With PET-OMAD-S (machine-learned potential), we obtain for ScTaMo2 [P2/m] a B_0 of 165 GPa.

With SevenNet-l3i5 (machine-learned potential), we obtain for Sn₂GeSiO₈ [Pmmm, No. 47] a B_0 of 210 GPa.

Calculations on gamma-In2S3 [P-3m1] with DFT-LDA yield a B_0 of 42 GPa. When In2S3 (I41/amd) is measured, the bulk modulus is 57 GPa (powder, 300 K, synchrotron X-ray diffraction in a diamond anvil cell).

Calculations on HfSi2 [Immm] with GGA-PBEsol yield a B_0 of 143 GPa.

Calculations on Ce₄AuPdCu₂ [Pmmm, No. 47] with PET-OMat-S (machine-learned potential) yield a B_0 of 64 GPa.

Calculations on InAlSb₂ [R3m, No. 160] with PET-OMat-S (machine-learned potential) yield a B_0 of 43 GPa.

Calculations on InScN₂ [P4/mmm, No. 123] with GGA-PBE yield a B_0 of 177 GPa.

Calculations on Ta₂CrC₃ [Immm, No. 71] with SevenNet-0 (machine-learned potential) yield a B_0 of 296 GPa.